Calculated properties

crystal & symmetry & case & functional & remark & result & experiment \\
\hline
InNbO4 & F-43m & - & GGA-PBEsol & - & static dielectric constant 4.1 & - \\
NbRuPd & P63/mmc & - & MACE-MPA-0 (machine-learned potential) & - & single-crystal elastic constant C44 47.00 GPa; isotropic Poisson ratio (VRH) 0.387; polycrystalline P-wave velocity 5.616 km s⁻¹; polycrystalline shear wave velocity 2.413 km s⁻¹; Debye temperature Θ_D from the average sound velocity 326.8 K & - \\
Zn8Se5Te3 & P3m1 & - & Stillinger-Weber (force field) & - & lowest zone-centre optic mode frequency (negative when imaginary) 24.19 cm-1 & - \\
Al3P2Sb & P3m1 & -0.8% uniaxial strain along [11-20] & r²SCAN & without LO-TO splitting & highest phonon wavenumber at q = 0 (without LO–TO splitting) 442 cm-1 & - \\
TaPt2S3Se3 & P3m1 & - & r2SCAN+D3(BJ) & - & lowest zone-centre optic mode frequency (negative when imaginary) 22.00 cm-1 & - \\
zinc-blende BP & F-43m & - & rSCAN & - & calculated minimum vertical band gap 3.590 eV & BP (F-43m): smallest direct gap = 4.25 eV (film, photo- and electroreflectance) \\
CdNbPd2 & P4/mmm & - & HSE & - & cell volume per atom 16.5 A^3/atom & - \\
PtPdSi & P4/nmm & - & optB86b-vdW & - & ΔE_f -0.57 eV per atom & - \\
chalcopyrite magnesium germanium phosphide & - & +0.8% uniaxial strain along [001] & LDA & - & energy relative to the unstrained structure 0.162 meV atom⁻¹; uniaxial stress σ (positive in tension) 0.320 GPa & - \\
SnPb3SeTe3 & R3m & - & GGA-PBEsol & doubtful: the gap is so narrow that the bands may be inverted & direction-averaged hole mass m_h (harmonic mean) 0.089 m₀ & - \\
Ge2SSe3 & Cm & -1.2% biaxial strain in the (001) plane & QSGW & - & calculated minimum vertical band gap 3.215 eV & - \\
Cs2H2S & I4/mmm & - & LDA & - & ΔE_f -0.76 eV per atom & - \\
Mo5NbRh2 & P-4m2 & - & PET-OMAD-S (machine-learned potential) & - & lowest zone-centre optic mode frequency (negative when imaginary) 99.46 cm-1 & - \\
Mg2Y6Ga3Si & I4mm & - & r2SCAN+D3(BJ)-ATM & - & cell volume per atom 23.6 A^3/atom & - \\
Rb5NaO2Te & P4/mmm & - & TM & - & direction-averaged hole mass m_h (harmonic mean) 2.438 m₀ & - \\
Zr2VAlN2 & Imm2 & - & HSE & doubtful: the average over energy may be far from the value at the Fermi level itself, and can even change the other way & density of states within about 0.2 eV of the Fermi energy 0.513 states/eV per atom & - \\
In3GaAsSb3 & R3m & - & PET-MAD-S 1.6 (machine-learned potential) & - & lowest zone-centre optic mode frequency (negative when imaginary) 31.64 cm-1 & - \\
FeIr2Mg3 & P4/mmm & - & BEEF-vdW & not the ground state & cell volume per atom 15.5 A^3/atom & - \\
CsNdO2 & R-3m & - & GGA-PBEsol & - & a 3.610 Å; length of lattice vector c 20.36 Å; density 6.703 g/cc; mean nearest-neighbor separation 2.549 Å; shortest bond length from O to its first coordination sphere 2.375 Å; largest O–ligand distance in the first coordination shell 2.375 Å & CsNdO2 (β-RbScO2 type, P-6m2): density = 6.28 g/cm³ (powder) \\
GaAlTeS & P3m1 & -2.4% biaxial strain in the (0001) plane, other dimensions held & r2SCAN+D3(BJ) & - & mean nearest-neighbor separation 2.434 Å; shortest bond length from S to its first coordination sphere 2.353 Å; largest S–ligand distance in the first coordination shell 2.353 Å & - \\
Hf2InGa & P4/mmm & - & GGA-PBEsol & without LO-TO splitting & highest phonon wavenumber at q = 0 (without LO–TO splitting) 210 cm-1 & - \\
MoO3-II & P21/m & +4.5% biaxial strain in the (001) plane & LDA & without LO-TO splitting & highest phonon wavenumber at q = 0 (without LO–TO splitting) 1024 cm-1 & unstrained MoO3 (Pnma): highest zone-centre phonon = 996 cm⁻¹ (298 K, b_u Mo-O stretch, infrared) \\
InAlP2 & P3m1 & at 1 GPa & DD-r2SCANH & - & calculated band gap 2.30 eV & In0.5Al0.5P (zincblende random alloy, F-43m): smallest direct gap = 2.6 eV (film, low-temperature optical absorption) \\
TaNb2 & P4/mmm & - & GGA-PBEsol & - & cell volume per atom 17.6 A^3/atom & - \\